Calculated properties

- orthorhombic ordered Cd0.5Zn0.5Se [Pmc2_1, no. 26], (010) face, film thickness 7.2 Å: LDA calculated Eg^dir 1.577 eV; vs measured: bulk Cd0.5Zn0.5Se (alloy, F-43m): band gap 2.1 eV (experimental value quoted from Adachi's 2009 compilation)
- orthorhombic Cd2ZnSeTe2 [Imm2, no. 44], vanadium dopant on a zinc site, 1/5 substitution: PBEsol (remark: doubtful: the moment doesn't fit the electron count, so bands are partly filled on this k-mesh) total magnetic moment per cell 2.813 μ_B, largest local magnetic moment (spin contribution) 2.203 μ_B
- monoclinic Pt3TeS3Se2 [Cm, no. 8], indium dopant on a platinum site (next to 3 S, 1 Se and 2 Te), 1/9 substitution: SevenNet-0 (machine-learned potential) (remark: doubtful: it includes the strain energy of another functional's geometry) substitution energy -0.23 eV
- tetragonal Pb4SnSe5 [I4/mmm, no. 139], (110) face, film thickness 6.1 Å: PBEsol electron affinity 3.25 eV
- zinc-blende CdS: LDA formation energy from the elements -0.71 eV atom⁻¹; vs measured: formation enthalpy -147.6 kJ/mol (powder, 298 K, oxide melt drop solution calorimetry)
- ε-FeSi [P213], (001) surface, 8.8 Å film: PBEsol (remark: doubtful) electron work function 4.56 eV
- rhombohedral NiAg [R-3m, no. 166], (10-10) face, film thickness 6.2 Å: PET-OMAD-S (machine-learned potential) surface energy per unit area 1.30 J/m^2
- Si5C [P3m1], (11-20) surface, 3.6 Å film: PW91 (remark: doubtful: it includes the strain energy of another functional's geometry) surface energy per unit area 0.68 J/m^2
- rhombohedral PbCdTe2 [R-3m, no. 166]: PBE (remark: doubtful) N(E) within ~0.2 eV of EF 0.117 states/eV per atom
- rhombohedral ordered AlP0.75As0.25 [R3m, no. 160]: PET-OMat-S+D3(BJ) (machine-learned potential) formation energy from the elements -0.53 eV atom⁻¹
- tetragonal CaPbB4C4 [I422, no. 97], (100) face, film thickness 10.8 Å: HSE06@PBE electron affinity 3.81 eV
- monoclinic Ti7NbN8 [C2/m, no. 12], neutral missing titanium atom (site 2 of 4), 32 atoms per supercell, pure elements as reference: optB88-vdW (remark: doubtful: it includes the strain energy of another functional's geometry) E_f 3.35 eV
- monoclinic Hf6ZrN7 [C2/m, no. 12], carbon dopant on a nitrogen site (site 2 of 4), x_C = 14.3%: PBEsol N(E) within ~0.4 eV of EF 0.281 states/eV per atom
- SnGe2SiO8 [P-1]: PBEsol+D3 formation energy from the elements -1.94 eV atom⁻¹
- monoclinic InGa5Se4S2 [Cm, no. 8], sheet, layer number N = 1: PBE+D3(BJ) formation energy from the elements -0.54 eV atom⁻¹
- monoclinic W3S4Se2 [Cm, no. 8], neutral missing sulfur atom (site 3 of 4), 27 atoms per supercell, pure elements as reference: rev-vdW-DF2 E_f 3.43 eV
- In6TeSe3S2, phosphorus dopant on a sulfur site in a sheet, 1/6 substitution: r2SCAN+D3(BJ) calculated maximum gap around the Fermi energy 1.352 eV, calculated gap between the highest occupied and lowest unoccupied levels 0.448 eV
- W3Mo5N8 [Cm], neutral N vacancy (site 6 of 6), 32-atom cell: PBE N(E) within ~0.4 eV of EF 0.420 states/eV per atom
- 2H-TaS2, sheet, layer number N = 1: r2SCAN N(E) within ~0.2 eV of EF 0.723 states/eV per atom
- trigonal ordered Sn0.5Ge0.5Se2 [P-3m1, no. 164], neutral missing selenium atom (next to 3 Sn), 24 atoms per supercell, pure elements as reference: PBE+D3(BJ) E_f 1.25 eV
- rhombohedral NaLiTaNbO6 [R3, no. 146], cadmium dopant on a lithium site, 1/4 substitution: PBE (remark: doubtful) total magnetic moment per cell 0.000 μ_B, largest local magnetic moment (spin contribution) 0.000 μ_B
- HfZrO4 [P21/m]: PBE0@PBE calculated Eg^dir 7.069 eV
- Ta2NbC3 [C2/m]: optB88-vdW N(E) within ~0.4 eV of EF 0.322 states/eV per atom
- orthorhombic ZrTi3S5O3 [Amm2, no. 38]: r2SCAN+rVV10 (remark: doubtful: it includes the strain energy of another functional's geometry) energy relative to the composition-weighted average of ZrTi3O8 and ZrTi3S8 in their Cmmm forms 140.5 meV atom⁻¹
- WMoSe4 [C2/m], sheet, 1 layer: CHGNet 0.3.0+D3(BJ) (machine-learned potential) cleavage energy 0.52 J/m^2
- CoFe [Cmmm], (100) surface, 6.9 Å film: PBE electron work function 3.62 eV
- CaMgSe2 [P4/mmm]: SevenNet-0 (machine-learned potential) V/N 23.8 Å^3/atom
- rhombohedral Cd3ZnTe3S [R3m, no. 160]: PBEsol (remark: doubtful) ε(0) 12.7
- rhombohedral ordered Ga1.5Al0.5O3 [R3, no. 146], tin dopant on a gallium site (site 1 of 3), 1/12 substitution: PBE substitution energy 2.72 eV
- 3R-MoSSe [R3m], sheet, 2 layers: PET-MAD-S 1.6+D3(BJ) (machine-learned potential) cleavage energy 0.50 J/m^2
- ZrGe3O8 [Pmmm], neutral Ge vacancy (site 3 of 3), 36-atom cell, from the pure elements: r2SCAN (remark: doubtful: it includes the strain energy of another functional's geometry) E_f 10.85 eV
- monoclinic MoReS4 [Pm, no. 6], sheet, 2-layer: r2SCAN+rVV10 N(E) within ~0.2 eV of EF 0.465 states/eV per atom